DFT results

Q: What does PET-OMat-S (machine-learned potential) give for FeSeO (P21/c, No. 14)?
A: The lowest Γ-point phonon frequency excluding acoustic modes (imaginary reported as negative) is 54.45 cm-1.

Q: What does PET-OMAD-S (machine-learned potential) give for LaZnAlGaSn (P4mm)?
A: The lowest Γ-point phonon frequency excluding acoustic modes (imaginary reported as negative) is -39.64 cm-1.

Task: estimate the DFT (PBEsol) result for Pb2ZrTiO6 (Pmm2) (+1.5% biaxial strain in the (001) plane).
Answer: lowest Γ-point phonon frequency excluding acoustic modes (imaginary reported as negative) -88.79 cm-1, mean electronic dielectric constant ε∞ 6.586 and directionally averaged long-wavelength refractive index 2.566
Experiment gives PbZr0.5Ti0.5O3 (alloy, P4mm) a refractive index of 2.54 (film, ellipsometry at 633 nm). Experiment gives PbZr0.5Ti0.5O3 (perovskite, P4mm) an electronic permittivity of 5.64 (film, spectroscopic ellipsometry).

Task: estimate the SG4 result for La2NOCl (P3m1, No. 156).
Answer: lowest Γ-point phonon frequency excluding acoustic modes (imaginary reported as negative) 108.0 cm-1

Q: What does SevenNet-l3i5 (machine-learned potential) give for SrGeF (R-3m)?
A: The lowest Γ-point phonon frequency excluding acoustic modes (imaginary reported as negative) is 68.80 cm-1.

Task: estimate the WC result for Sn4Pb (P-3m1, No. 164).
Answer: lowest Γ-point phonon frequency excluding acoustic modes (imaginary reported as negative) 10.82 cm-1

Task: estimate the DFT (PBEsol) result for TiTaMoCo (Imm2, No. 44).
Answer: lowest Γ-point phonon frequency excluding acoustic modes (imaginary reported as negative) 137.0 cm-1

Q: What does PET-OMat-S (machine-learned potential) give for VFeCoRh (Pmmm, No. 47)?
A: The lowest Γ-point phonon frequency excluding acoustic modes (imaginary reported as negative) is 148.9 cm-1.

Q: What does SevenNet-0 (machine-learned potential) give for CaLa2O4 (Fd-3m, No. 227)?
A: The lowest Γ-point phonon frequency excluding acoustic modes (imaginary reported as negative) is 48.09 cm-1.

Q: What does SevenNet-l3i5 (machine-learned potential) give for ordered Mg0.5Zn0.5S (P-4m2, No. 115) (+1.5% isotropic strain within the (001) plane)?
A: The lowest Γ-point phonon frequency excluding acoustic modes (imaginary reported as negative) is 103.3 cm-1.

Q: What does PET-OMAD-S (machine-learned potential) give for In5BAs6 (Pm, No. 6)?
A: The lowest Γ-point phonon frequency excluding acoustic modes (imaginary reported as negative) is 33.63 cm-1.

Task: estimate the EAM (force field) result for Fe2CoPt2Ni3 (Pmmm, No. 47).
Answer: lowest Γ-point phonon frequency excluding acoustic modes (imaginary reported as negative) 88.25 cm-1

Task: estimate the rVV10 result for UO2H2 (R-3m).
Answer: lowest Γ-point phonon frequency excluding acoustic modes (imaginary reported as negative) 136.3 cm-1

Task: estimate the LDA+SOC result for CsKCa2Sb2 (P4mm, No. 99).
Answer: lowest Γ-point phonon frequency excluding acoustic modes (imaginary reported as negative) 48.21 cm-1

Task: estimate the r2SCAN meta-GGA result for Y3Ni3Sn (Cmcm).
Answer: lowest Γ-point phonon frequency excluding acoustic modes (imaginary reported as negative) 48.35 cm-1

Task: estimate the PET-MAD-S 1.6 (machine-learned potential) result for Ag3AuCd2Ge2S4Se4 (C2).
Answer: lowest Γ-point phonon frequency excluding acoustic modes (imaginary reported as negative) 19.00 cm-1